DFT results

Ag2TaNbO6 (space group R-3) by WC => formation energy -2.05 eV/atom
ScInYGaN4 (space group P2/m), uniaxially strained by -1.6% along [100] by PET-MAD-S 1.6 (machine-learned potential) => energy relative to the unstrained cell 2.795 meV/atom, uniaxial stress, positive in tension -4.609 GPa
cubic calcium titanium trioxide by AM05 => volume 11.4 Å³/atom; vs experimental value: CaTiO3 (Pnma): volume 11.18 Å³/atom (diffraction)
Ge2BiSbTe5 (space group R3m) by optB88-vdW => formation energy -0.16 eV/atom
Ba2BiPbS6 (space group C2/m) by SevenNet-l3i5 (machine-learned potential) (remark: without LO-TO splitting) => highest zone-center phonon frequency 255 cm-1
Sn2ZnO3, two-dimensional structure, under an in-plane biaxial strain of +4% by HSE03 => calculated band gap 2.85 eV
CaMgHf2P4 (space group P4/mmm), applied [110]–[001] shear of +6.75% by DFT-LDA => calculated band gap 0.00 eV
HgSe2 (space group Pa-3) by PET-OMAD-S (machine-learned potential) => bulk modulus 50 GPa
W4S5Se3 (space group Cm), Cm order with 25% unlike pairs by r²SCAN+D3(BJ) => volume 18.9 Å³/atom
ScInO3 (space group R32) by HSE06 hybrid DFT => calculated smallest direct gap 4.540 eV
Sr2SnZrS2O4 (space group I4/m) by MACE-MPA-0 (machine-learned potential) => formation energy -2.26 eV/atom
PtPd5Si3 (space group Amm2) by PET-OMat-S (machine-learned potential) (remark: without LO-TO splitting) => highest zone-center phonon frequency 367 cm-1